Computed values

Q: What does WC give for a neutral Mg-on-Au antisite (next to 6 Au, 1 Ga and 7 Mg) in Mg5Au6Ga (C2/m) (24-atom cell) (remark: doubtful)?
A: The density of states within about 0.4 eV of the Fermi energy is 0.322 states/eV per atom.

Q: What does SevenNet-0+D3(BJ) (machine-learned potential) give for the sodium copper fluoride NaCuF3 (Pnma, orthorhombic) (remark: doubtful: it relaxed to a cell whose proportions differ from the given one's by over 8%)?
A: The isotropic shear modulus μ (Hill approximation) is 18.59 GPa, the VRH Young's modulus is 51.06 GPa, the ν (Hill average) is 0.373, the v_L (polycrystal) is 4.734 km s⁻¹, the S-wave velocity of the polycrystalline material is 2.128 km s⁻¹ and the Debye temperature (elastic) is 315.6 K.

Q: What does vdW-DF give for the lutetium scandium vanadium oxide LuScV3O8 (Cm, monoclinic)?
A: The net magnetic moment μ is 0.38 μ_B/atom.

Q: What does PBEsol give for Mo_Si (site 3 of 3) in 6H-SiC (P63mc, hexagonal) (sublattice concentration 1/24) (remark: doubtful: the cell isn't fully relaxed)?
A: The total spin moment per cell is 0.937 μB and the max. atomic spin moment m_s is 0.487 μB.

Task: estimate the PBEsol result for a (001) surface slab of Ba-Sn-Bi compound BaSnBi2 (slab thickness of about 9 Å, indexed in the ordered cell, Bi atoms nearest the surface replaced with P) (remark: doubtful: the cells may differ in a second way, such as a distortion that only some of them made, so their differences needn't come from the stated change).
Answer: z_max − z_min of the atomic positions 6.262 Å

Q: What does MS0 give for the (10-11) facet of strontium titanium oxide SrTiO3 (R-3, rhombohedral) (17.8 Å thick)?
A: The IP is 4.59 eV.
When SrTiO3 (cubic perovskite, Pm-3m) is measured, the ionisation energy is 7.5 eV ((001) face, photoelectron spectroscopy).

Q: What does r2SCAN give for orthorhombic ZnSnN2 (010) (Pna21, orthorhombic) (10.1 Å thick)?
A: The IP is 5.61 eV.

Q: What does N12 give for Sc_Ti in titanium vanadium molybdenum oxide TiV2MoO6 (R3, rhombohedral) (sublattice concentration 1/4) (remark: doubtful: the moment doesn't fit the electron count, so bands are partly filled on this k-mesh)?
A: The computed energy gap between occupied and unoccupied states is 0.000 eV.

Task: estimate the HSE06 result for beta-BaZrF6.
Answer: computed energy band gap 8.83 eV

Task: estimate the PBEsol result for the Sc-Co-Al-Sn compound Sc3CoAl3Sn2 (P-62m, hexagonal).
Answer: elastic constant C33 170.7 GPa, elastic constant C44 84.36 GPa, ν (Hill average) 0.217, v_L (polycrystal) 5.923 km s⁻¹, S-wave velocity of the polycrystalline material 3.562 km s⁻¹ and Debye temperature (elastic) 443.1 K

Task: estimate the SevenNet-l3i5 (machine-learned potential) result for Y4ScSe4 (I4/m).
Answer: V/N 24.6 A^3/atom

Q: What does PET-MAD-S 1.6 (machine-learned potential) give for Ti6GaN (R-3)?
A: The lowest q = 0 optical phonon frequency ν_opt (minus sign if imaginary) is 90.88 cm^-1.

Task: estimate the HSE06 result for PbClBr (110) (Pnma, orthorhombic) (3.9 Å thick).
Answer: conduction band minimum below the vacuum level 3.44 eV

Task: estimate the PET-OMat-S (machine-learned potential) result for the Mn-Ni-Zn compound MnNi5Zn6 (Immm, orthorhombic) (remark: without LO-TO splitting).
Answer: highest optical phonon frequency at Γ 252 cm^-1

Task: estimate the vdW-DF result for the Pd-Ag-Sn compound Pd3Ag2Sn (Cmmm, orthorhombic).
Answer: computed energy band gap 0.00 eV

Task: estimate the optB88-vdW result for the (11-20) facet of lead cadmium telluride Pb2CdTe3 (P-3m1, trigonal) (11.1 Å thick).
Answer: IP 4.90 eV